LDA run on Sc₂Te [P6₃mc] finished: formation energy = -0.62 eV/atom
r2SCAN run on RhY [P6₃/mmc] finished: volume = 22.1 Å³/atom; vs experimental value: RhY (Pm-3m): volume = 19.77 Å³/atom (diffraction)
r2SCAN+rVV10 run on Ni₂O₄Pb [Fd-3m] finished: volume = 11.6 Å³/atom
evGW@r2SCAN run on AlAsSeZn [R3m] finished: calculated band gap = 2.92 eV
rVV10 run on NbMoS4 [Amm2] finished: formation energy = -1.06 eV/atom
CHGNet 0.3.0 (machine-learned potential) run on AuBa₂Cu [P6₃/mmc], -1.5% uniaxial strain along [1-100] finished: lowest optical phonon at the zone centre (negative if imaginary) = 11.12 cm⁻¹
r2SCAN run on Pt6In2N [Fm-3m] finished: density = 16.71 g/cm³, mean distance to the nearest neighbour = 2.288 Å, lattice constant a = 8.253 Å, mean distance from the Pt site to its first shell of neighbours = 2.107 Å
r2SCAN run on ordered Ba₂AuAs₀.₅P₀.₅ [P2/m] (remark: doubtful) finished: mean electron effective mass = 0.32 m_e
r2SCAN run on Ag₂At₆InLi₃ [P31m] (remark: doubtful) finished: mean electron effective mass = 0.66 m_e
HSEsol run on Pb₂S₆Sn₃Zn [C2/m] finished: calculated smallest direct gap = 0.641 eV, hole mass (harmonic mean over directions) = 0.348 m_e
PBEsol run on ordered Cd₀.₅Hg₀.₂₅Zn₀.₂₅S [P-4m2] finished: volume = 23.5 Å³/atom
LDA run on SnSe [Fmm2], at 3 GPa finished: density of states within about 0.2 eV of the Fermi level = 0.179 states/eV per atom, mean Fermi velocity = 4.854 10⁵ m/s
TASK run on CaLaAlSi [Amm2] finished: density of states within about 0.4 eV of the Fermi level = 0.411 states/eV per atom
PET-OMat-S (machine-learned potential) run on Co₈CrMo [P4/m] finished: lowest optical phonon at the zone centre (negative if imaginary) = 146.7 cm⁻¹
r2SCAN run on Hf₃Ir₂Mo [Cmmm] (remark: without LO-TO splitting) finished: highest zone-center phonon frequency = 208 cm-1
optB86b-vdW run on Ag₄ScY [C2/m], +0.5% biaxial strain in the (010) plane finished: density of states within about 0.2 eV of the Fermi level = 0.428 states/eV per atom